{"compound": "PdPtRuTa", "space_group": "Pmmm, No. 47", "method": "DFT (PBEsol)", "remark": "doubtful: differences from other cells or methods may come from unequal k-meshes, smearings or other settings; without LO-TO splitting", "top optical phonon [cm-1]": 224}
{"compound": "BaCaS4Sr2", "space_group": "Cmmm, No. 65", "method": "PET-OMAD-S+D3(BJ) (machine-learned potential)", "shear modulus (Hill average) [GPa]": 32.81, "Young's modulus (Hill average) [GPa]": 81.98, "highest zone-centre vibration of the computed cell [cm⁻¹]": 255.3, "energy of mixing from BaSr3S4 and BaCa3S4 in the Cmmm structure [meV/atom]": -8.262, "Poisson's ratio (Hill average)": 0.249, "longitudinal speed of sound in a polycrystal [km/s]": 5.034}
{"compound": "V7Mo", "space_group": "I4/mmm", "method": "DFT (PBEsol)", "density of states within about 0.2 eV of the Fermi level [states/eV per atom]": 1.524, "shear modulus (Hill average) [GPa]": 37.15, "Young's modulus (Hill average) [GPa]": 105.2, "elastic constant C11 [GPa]": 253.2, "elastic constant C12 [GPa]": 214.6, "elastic constant C13 [GPa]": 152.0}
{"compound": "hexagonal gadolinium oxide", "space_group": "P-3m1, No. 164", "method": "HISS", "remark": "without LO-TO splitting", "top optical phonon [cm-1]": 494, "measured": "Gd2O3 (Ia-3): highest zone-centre phonon = 569 cm⁻¹ (powder, Raman)"}
{"compound": "tantalum phosphide", "space_group": "I4_1md, No. 109", "system": "(001) biaxial strain, ε = +0.8%", "method": "MACE-MPA-0 (machine-learned potential)", "energy relative to the unstrained cell [meV/atom]": 2.411, "mean in-plane stress, positive in tension [GPa]": 3.123}
{"compound": "CdCsI6Sc", "space_group": "P312, No. 149", "method": "DFT (PBEsol)", "remark": "doubtful", "mean electron mass [m_e]": 0.88}
{"compound": "CNb2Pb", "space_group": "P6_3/mmc, No. 194", "method": "DFT (r2SCAN)", "lowest optical phonon at the zone centre (negative if imaginary) [cm⁻¹]": 51.07}
{"compound": "Ru3Ta", "space_group": "P6_3/mmc, No. 194", "method": "DFT (r2SCAN)", "lowest optical phonon at the zone centre (negative if imaginary) [cm⁻¹]": 48.28}
{"compound": "PdSe3Te2", "space_group": "Pm, No. 6", "method": "DFT (r2SCAN)", "computed band gap [eV]": 0.00}
{"compound": "LaCu2HgSi", "space_group": "I4mm", "method": "DFT (r2SCAN)", "lowest optical phonon at the zone centre (negative if imaginary) [cm⁻¹]": 39.12}
{"compound": "Sc2MnNiAu8", "space_group": "I4/mmm", "method": "v2-sregTM", "density of states within about 0.4 eV of the Fermi level [states/eV per atom]": 0.515, "spin polarisation near the Fermi level [%]": -14.90, "largest spin moment on one atom [μB]": 3.982}
{"compound": "CuHfNi", "space_group": "I4mm, No. 107", "system": "in the unit cell of HfPdNi", "method": "DFT (r2SCAN)", "resistivity from phonons at 300 K (in the basal plane) [μΩ cm]": 18.72, "resistivity from phonons at 300 K (along c) [μΩ cm]": 21.89, "electron-phonon coupling constant λ": 0.298, "electrons' mean free path at 300 K [nm]": 8.698}